Computed values

Compound  Symmetry  Case  Theory  net magnetization [μB/atom]  observed
calcite-type vanadium borate  -  +1% (0001) biaxial strain  SCAN  0.40  unstrained VBO3 (R-3c): saturation moment per atom = 0.362 μB (single crystal, static magnetisation)
Gd6Cu16Ge7  #225  -  PBE+U  0.99  -
NiAs-type chromium monotelluride  -  uniaxially strained by +1% along [11-20]  SCAN  2.00  unstrained CrTe (P63/mmc): saturation moment per atom = 1.25 μB (0 K)
MnGeS2  Pmmm  -  WC  0.00  -
FeTaP2I2  #187  +1.6% biaxial strain in (0001), no Poisson relaxation  vdW-DF-cx  0.24  -
iron  #139  uniaxially strained by -0.8% along [100]  DFT (LDA)  0.00  Fe (bct, I4/mmm): saturation moment per atom = 2.2 μB (40 K, 0.8 nm film on MgO(001), Au capped, polarised neutron reflection)
CuAlCr4S8  #216  +2% (111) biaxial strain  rSCAN  0.86  -
PrRh3C2  P6/mmm  -  DFT-PBE  0.35  -
FeWS3Se  P3m1  -  DFT (r2SCAN)  0.32  -
VPtS4  #10  -  RPBE  0.18  -
SbVSe4  P3m1  -  r2SCAN+rVV10  0.19  -
MnS  Cmc21  on the lattice of MnSe  BLYP+U  0.00  -
V2TaNbO8  #21  -4.5% biaxial strain in (001), no Poisson relaxation  DFT-PBE  0.31  -
CuZnSn2O6  #146  at 8 GPa  DFT-PBE  0.10  -
CoNiCu  P3m1  -  DFT-PBE  0.72  -
MnFePd3Ni3  #99  -  WC  1.19  -
chromium diselenide  -  two-dimensional (2D) nanosheet, +2% in-plane uniaxial strain perpendicular to the shortest lattice vector  LDA (VWN)  0.71  -
SrVCr2O7  #59  -  DFT (r2SCAN)  0.45  -
copper gallium oxide  #156  -  DFT-PBEsol  0.03  -
L12 MnPt3  -  FM ordering  DFT (r2SCAN)  1.19  MnPt3 (Pm-3m): saturation moment per atom = 1.01 μB
PdReSe4  P3m1  at 0.5 GPa  LDA (VWN)  0.14  -
Ir2CoPtAl4  #65  -  DFT-PBEsol  0.11  -
CoPt2Ni  #156  -1.5% (0001) biaxial strain  DFT-PBEsol  0.78  -
Cr3NaN  #115  -  HSE03  0.00  -
Li3Fe3TiO8  #166  -  PBE+U  0.33  -
TiTaO4  I-4m2  -  DFT (r2SCAN)  0.13  -
Ta3VS7Se  P3m1  -  hybrid DFT (HSE06)  0.13  -
Fe2CoPd  #123  -  DFT-PBE  1.88  -
FePt2Ni  #123  +2% (110) biaxial strain  DFT (r2SCAN)  1.28  -
Mn3Ag2Cu5  #123  +1.6% (001) biaxial strain  DFT-PBEsol  1.10  -
MgFeO2  #47  -  DFT (LDA)  0.00  -
BaFeF4  #36  antiferromagnetic order between adjacent (001) planes  PBE+rVV10L+U  0.00  -